{"compound": "α-LiGaO2(11-20) surface", "system": "5.8 Å thick", "experimental value": "bulk LiGaO2 (Pna21): band gap = 5.2 eV", "method": "HSE06@PBE", "calculated min. direct gap [eV]": 4.185}
{"compound": "GaS", "space_group": "R-3m, rhombohedral", "system": "nanosheet, N = 2 layers", "method": "vdW-DF-C09", "E_vac − E_CBM [eV]": 3.68}
{"compound": "ordered Zr0.5Ti0.5Si2", "space_group": "Amm2, orthorhombic", "method": "DFT (PBEsol)", "remark": "doubtful: it includes the strain energy of another functional's geometry", "formation energy from the elements [eV per atom]": -0.71}
{"compound": "Si2N2O", "space_group": "Cmc2_1, orthorhombic", "system": "neutral O_i center, relative to the pure elements, supercell of 30 atoms", "method": "DFT (PBEsol)", "E_f [eV]": 1.33}
{"compound": "PbGe", "space_group": "F-43m, cubic", "system": "neutral H_i center, Ge-rich limit, 32-atom supercell", "method": "DFT (PBE)", "E_f [eV]": 0.82}
{"compound": "TaSiC2(11-20) surface", "space_group": "P3m1, trigonal", "system": "6.4 Å thick", "method": "DFT (PBE)", "average DOS within approximately ±0.2 eV of the Fermi level [states/eV per atom]": 0.281}
{"compound": "ordered GaSe0.625S0.375", "space_group": "P3m1, trigonal", "system": "neutral Cu_i center, relative to the pure elements, supercell of 48 atoms", "method": "vdW-DF-cx", "remark": "doubtful: it includes the strain energy of another functional's geometry", "E_f [eV]": 1.89}
{"compound": "Pb2SO", "system": "nanosheet", "method": "DFT (PBEsol)", "remark": "doubtful: it includes the strain energy of another functional's geometry", "enthalpy of mixing from the two-dimensional end members PbO and PbS of the same structure type [meV atom⁻¹]": 277.3}
{"compound": "MoSTe", "space_group": "R3m, rhombohedral", "system": "nanosheet, thickness 1 layer", "method": "PBE+D3(BJ)", "cleavage energy [J m-2]": 0.70}
{"compound": "Mo3Fe2CoB3", "space_group": "Amm2, orthorhombic", "method": "DFT (PBEsol)", "total magnetic moment per atom [μ_B/atom]": 0.30}
{"compound": "MnNiF4", "space_group": "Cmmm", "system": "Ga substituting for Ni, 1 in 4", "method": "DFT (PBEsol)", "lattice parameter a [Å]": 6.734, "b-axis length [Å]": 6.666, "unit-cell parameter c [Å]": 3.219, "average of the 6 shortest interatomic distances from the doping site [Å]": 1.913, "relative change in volume per atom [%]": 2.335}
{"compound": "HfInC2", "space_group": "P2/m", "method": "DFT (PBEsol)", "calculated E_gap [eV]": 0.00}
{"compound": "NaScO2", "space_group": "I41/amd", "system": "Zr substituting for Sc, 1 in 8", "method": "r2SCAN meta-GGA", "remark": "doubtful: the moment doesn't fit the electron count, so bands are partly filled on this k-mesh", "M_tot per cell [Bohr magnetons]": 0.515, "maximum local spin moment [Bohr magnetons]": 0.151}
{"compound": "GeSi4C", "space_group": "P3m1, trigonal", "system": "Bi_Ge center, on 1 of 4 sublattice sites", "method": "DFT (PBEsol)", "energy of substitution [eV]": 2.20}
{"compound": "BAs", "space_group": "P63/mmc", "system": "sheet, 1 layer", "experimental value": "bulk BAs (cubic (zinc blende), F-43m): band gap = 1.82 eV (single crystal, 300 K, UV-visible absorption)", "method": "DFT-LDA", "calculated E_gap [eV]": 0.72}
{"compound": "ordered Hf0.5Zr0.5N(11-20) surface", "space_group": "P-6m2, hexagonal", "system": "7.9 Å thick", "method": "r2SCAN meta-GGA", "E_surf [J m-2]": 2.64}
{"compound": "MgZnO2", "space_group": "P4/mmm", "system": "(110) surface, 10.7 Å film", "method": "DFT (PBE)", "ionisation energy [eV]": 4.60}
{"compound": "GeSn3Si2N8", "space_group": "Pm, monoclinic", "method": "DFT (PBEsol)", "aggregate shear-wave velocity V_S [km s⁻¹]": 3.157, "θ_D^el [K]": 441.5}
{"compound": "Nb3MoCN2(100) surface", "space_group": "I4mm, tetragonal", "system": "8.7 Å thick", "method": "DFT (PBEsol)", "E_surf [J m-2]": 1.66}
{"compound": "ThS", "space_group": "Fm-3m", "system": "(110) surface, 6.0 Å film", "experimental value": "bulk ThS (Fm-3m): band gap = 0 eV (a metal, no gap)", "method": "r2SCAN meta-GGA", "calculated E_gap [eV]": 0.00}
{"compound": "La6TiVO12", "space_group": "P-62m, hexagonal", "method": "r2SCAN meta-GGA", "volume [Å³/atom]": 20.2}
{"compound": "La2AgCuSi2", "space_group": "P-6m2, hexagonal", "method": "RPBE", "average DOS within approximately ±0.2 eV of the Fermi level [states/eV per atom]": 0.608}
{"compound": "CdAuP3", "space_group": "C2/m, monoclinic", "method": "DFT (PBEsol)", "volume [Å³/atom]": 19.8}
{"compound": "NbAs", "space_group": "I4_1md, tetragonal", "system": "W_Nb center, on 1 of 18 sublattice sites", "method": "DFT (PBE)", "remark": "doubtful: it includes the strain energy of another functional's geometry", "energy of substitution [eV]": 1.57}
{"compound": "ordered Sn0.5Ge0.5", "space_group": "Imm2, orthorhombic", "system": "As_Ge center (site 2 of 5), dopant: As, 10%", "method": "r2SCAN meta-GGA", "lattice parameter a [Å]": 4.370, "b-axis length [Å]": 4.353, "unit-cell parameter c [Å]": 30.70, "average of the 4 shortest interatomic distances from the doping site [Å]": 2.714, "relative change in volume per atom [%]": 1.233}
{"compound": "NbSe2", "space_group": "P6_3/mmc, hexagonal", "system": "neutral V_Se center, Nb-rich limit, 24-atom supercell", "method": "PET-OMAD-S (machine-learned potential)", "remark": "doubtful: it includes the strain energy of another functional's geometry", "E_f [eV]": 1.33}
{"compound": "In2Ga2AsSc3N8", "space_group": "Pm", "method": "r2SCAN meta-GGA", "volume [Å³/atom]": 13.8}
{"compound": "BiGaS3", "system": "nanosheet", "method": "DFT (PBEsol)", "formation energy from the elements [eV per atom]": -0.44}
{"compound": "WMoO2S2", "space_group": "P-6m2, hexagonal", "system": "Sb_Mo center, -1% biaxial strain in the (0001) plane (indexed on the ordered cell), 1 in 4", "method": "PBE+D3(BJ)", "lattice parameter a [Å]": 2.939, "unit-cell parameter c [Å]": 11.25, "average of the 6 shortest interatomic distances from the doping site [Å]": 2.236, "relative change in volume per atom [%]": -0.431}
{"compound": "GaAl2As3(010) surface", "space_group": "Imm2, orthorhombic", "system": "18.3 Å thick", "method": "DFT (PBE)", "ionisation energy [eV]": 5.14}
{"compound": "Zr2SnMoTe8", "space_group": "P2/m, monoclinic", "method": "vdW-DF", "remark": "not the ground state", "total magnetic moment per atom [μ_B/atom]": 0.07}
{"compound": "Cs2SnI6 double perovskite", "system": "neutral V_Cs center, 36 atoms per supercell", "method": "PBE0", "remark": "doubtful", "M_tot per cell [Bohr magnetons]": 1}